{"formula": "BaTi2N2Se2", "sg": "Immm", "xc": "DFT-r2SCAN", "ρ_calc [g/cm^3]": 5.36, "cohesive energy (E_coh) [eV per atom]": 5.45}
{"formula": "Co2TiO4", "sg": "Imma", "xc": "DFT-PBE", "ρ_calc [g/cm^3]": 5.14, "ΔE vs. competing phases [meV/atom]": 136, "cohesive energy (E_coh) [eV per atom]": 5.66, "N(E_F) [per eV per atom]": 0.55, "lab value": "Co2TiO4 (cubic, Fd-3m): density 5.1 g/cm³ (298 K)"}
{"formula": "CuAgBr4", "sg": "P-1", "xc": "DFT-HSE06", "computed min. direct gap [eV]": 0.69}
{"formula": "Al2ZnLi2S5", "sg": "C2", "xc": "DFT-r2SCAN", "formation enthalpy [eV per atom]": -1.35}
{"formula": "TiClF3", "sg": "P63/m", "xc": "r²SCAN+rVV10", "ρ_calc [g/cm^3]": 2.83, "ΔE vs. competing phases [meV/atom]": -8, "cohesive energy (E_coh) [eV per atom]": 5.00}
{"formula": "TcBi2O5", "sg": "C2/c", "xc": "DFT-r2SCAN", "formation enthalpy [eV per atom]": -1.43}
{"formula": "CrMo2B2", "sg": "P4/mbm", "xc": "DFT-PBEsol", "formation enthalpy [eV per atom]": -0.50}
{"formula": "tetragonal chromium monoboride", "xc": "DFT-PBE", "volume per atom [Å^3/atom]": 8.3, "lab value": "CrB (Cmcm): volume 8.50 Å³/atom (diffraction)"}